1. monoclinic NbAlO4: r²SCAN (remark: with a line 85% as strong at 239 cm⁻¹) dominant Raman peak position (120–400 cm⁻¹ window) 125 cm-1
2. ZrSe2O6 (Pa-3), window: 120 400: r2SCAN+rVV10 (remark: with a line 77% as strong at 279 cm⁻¹) dominant Raman peak position (120–400 cm⁻¹ window) 143 cm-1
3. cubic La2O3, window: 120 400: r²SCAN dominant Raman peak position (120–400 cm⁻¹ window) 299 cm-1, differential Raman cross-section per unit volume of the most intense peak between 120 and 400 cm⁻¹ 301.3 10⁻⁹ per cm and steradian, total Raman dS/dΩ (non-LO modes, 120–400 cm⁻¹) 538.1 10⁻⁹ per cm and steradian, fraction of the full spectrum's integrated Raman intensity due to the strongest line from 120 to 400 cm⁻¹ 51 %, frequency of the highest optical mode at q = 0 neglecting LO–TO splitting 512 cm-1 [experiment: La2O3 (P-3m1): highest zone-centre phonon 408 cm⁻¹ (single crystal, Raman spectroscopy)]